Simulation summary

Compound	Symmetry	Case	lab value	Method	Volume per atom [Å³/atom]
ZrWVC$_3$	#156	-	-	PET-OMAD-S (machine-learned potential)	10
Li2TaNbO6	R3	+2% biaxial strain in the (0001) plane	-	PBEsol	11
TiTaNbCo$_9$	#38	+1% uniaxial strain parallel to [100]	-	PBE	12
ordered Sn$_{0.5}$Ge$_{0.5}$	#186	-	-	PBEsol	29
ordered Cd$_{0.5}$Hg$_{0.5}$Se	#115	-0.5% equibiaxial strain in (001)	-	Stillinger-Weber (force field)	28
AlBNP	#156	-	-	PBE	12
BaZnSe$_2$	#156	external pressure of 2 GPa	-	AM05	31
LuTaO$_4$ (lutetium tantalate)	#13	-	volume = 11.92 Å³/atom (diffraction)	r2SCAN	12
Mn3GaN	Pm-3m	-	volume = 11.85 Å³/atom (diffraction)	SevenNet-0 (machine-learned potential)	11
ordered InP$_{0.6}$As$_{0.4}$	#160	+0.5% uniaxial strain parallel to [0001]	-	PBEsol	27
Al2B2N3P	Pmm2	-	-	rev-vdW-DF2	13
Zn$_3$SeTe$_2$	#12	-	-	LDA	21
Hf$_5$Nb$_3$C$_8$	#123	P4/mmm site ordering, fraction of unlike pairs = 17%	-	PBEsol	12
HfPtS$_4$	#10	-1% equibiaxial strain in (100)	-	PBE+D3(BJ)	20
La2FeAlO6	I4/m	-	-	PBEsol	11
ordered MgHf$_{0.5}$Ti$_{0.5}$O$_3$	#225	-	-	PET-OMAD-S (machine-learned potential)	12